First-principles data

With PBE, we obtain for Cs2Sc2SnS6 (P-31m) a volume of 28 Å³ per atom.
Calculations on Mo2La2BaO3N4 (I4/mmm) with r2SCAN yield a volume of 14 Å³ per atom.
With r2SCAN, we obtain for Ta2CN (P4/mmm) a volume of 11 Å³ per atom.
Calculations on ZnBiF6 (R-3) with PBEsol yield a volume of 17 Å³ per atom.
Calculations on Hg3Cs2Te4 (Ibam) with PBE yield a volume of 41 Å³ per atom.
With r2SCAN0, we obtain for HfHgF6 (R-3) a volume of 18 Å³ per atom.
Calculations on Sn2Ag2Sm (I4/mmm) with r2SCAN yield a volume of 24 Å³ per atom.
Calculations on MnBaCs4Se4 (I-4) with PBE yield a volume of 41 Å³ per atom.
Calculations on CuMgN (I4/mmm) with HSE06 yield a volume of 13 Å³ per atom.
With r2SCAN, we obtain for Pt2AuCd3 (P4/mmm) a volume of 18 Å³ per atom.
Calculations on TaOsRb2O6 (Fm-3m) with r2SCAN yield a volume of 13 Å³ per atom.
Calculations on PtRhSi2 (P21/m) with r2SCAN yield a volume of 14 Å³ per atom.
With r2SCAN+rVV10, we obtain for Sc2MgNa2S5 (R3m) a volume of 20 Å³ per atom.
Calculations on NbRbBr6 (R-3) with r2SCAN+rVV10 yield a volume of 32 Å³ per atom.
With PBE, we obtain for PtPdCr2 (P4/mmm) a volume of 14 Å³ per atom.
Calculations on Mn2CaSb2 (I4/mmm) with r2SCAN+rVV10 yield a volume of 25 Å³ per atom.
Calculations on RbNaNi2F6 (P4/mmm) with r2SCAN+rVV10 yield a volume of 13 Å³ per atom.
Calculations on IrNaCs2O4 (I4/mmm) with r2SCAN yield a volume of 20 Å³ per atom.
With r2SCAN, we obtain for Co2Mn (I4/mmm) a volume of 12 Å³ per atom.
With r2SCAN+D4, we obtain for AlOI (Pca21) a volume of 23 Å³ per atom.
With r2SCAN+rVV10, we obtain for RuBaSi (P4/nmm) a volume of 29 Å³ per atom.
With r2SCAN, we obtain for Tl3CrWCl9 (R3m) a volume of 26 Å³ per atom.
With PBE, we obtain for PtNiY2O6 (P21/c) a volume of 12 Å³ per atom.
Calculations on VNbO2 (Cmmm) with r2SCAN yield a volume of 11 Å³ per atom.
With r2SCAN+U, we obtain for Cd2CoFeO6 (R-3) a volume of 10 Å³ per atom.
With HSE06, we obtain for BeB2N2 (P3m1) a volume of 6 Å³ per atom.
With r2SCAN, we obtain for Co4ScAs2 (P42/mnm) a volume of 13 Å³ per atom.
Calculations on Cu2BaO2 (I41/amd) with HSE06 yield a volume of 17 Å³ per atom. Experiment gives Cu2BaO2 (I41/amd) a volume of 16.48 Å³/atom (diffraction).
Calculations on NH4PBr4 (P-1) with r2SCAN+D4 yield a volume of 21 Å³ per atom.
Calculations on GaZn2CuPoTe3 (Pmn21) with r2SCAN yield a volume of 29 Å³ per atom.
Calculations on Ti2O3F2 (Pbam) with r2SCAN+rVV10 yield a volume of 12 Å³ per atom.
With r2SCAN+rVV10, we obtain for NH4CdCl3-type rubidium tin triiodide a volume of 41 Å³ per atom. Experiment gives it a volume of 41.84 Å³/atom (diffraction).